formula, symmetry, system, expt., method, remark, V/N [Å3/atom]
CoAu3, Pm-3m, -, -, r2SCAN, not the ground state, 16
1T-TiSe2, P-3m1, -0.75% uniaxial strain along [11-20], unstrained TiSe2 (P-3m1): volume = 21.80 Å³/atom (diffraction), rev-vdW-DF2, -, 21
C8H18N2O4, C2/m, -, "volume = 8.38 Å³/atom (298 K, diffraction)", vdW-DF, -, 9
Ba2YNbO6, Fm-3m, +2.4% biaxial strain in the (001) plane, unstrained Ba2YNbO6 (Fm-3m): volume = 14.99 Å³/atom (diffraction), r2SCAN, -, 16
CrMo2HfN4, P3m1, -, -, MACE-MPA-0 (machine-learned potential), -, 10
NbPt4Se8Te2, P3m1, at 0.5 GPa, -, HSE06+D3(BJ), -, 20
Au4TiMg, Cmmm, -, -, MS-PBEl, -, 17
W3Ta2N5, Amm2, -, -, PBEsol, -, 10
Mg2Zn3S5, Imm2, +0.5% uniaxial strain along [010], -, HSE06, -, 21
ZnCa3O, Pm-3m, "(110) biaxial strain, ε = +1%", -, MACE-MPA-0 (machine-learned potential), -, 23
C4H6N10, P21/c, -, "volume = 9.22 Å³/atom (193 K, diffraction)", r2SCAN+D3(BJ), -, 9
C7H5NS5, P-1, -0.5% uniaxial strain along [100], -, rVV10, -, 14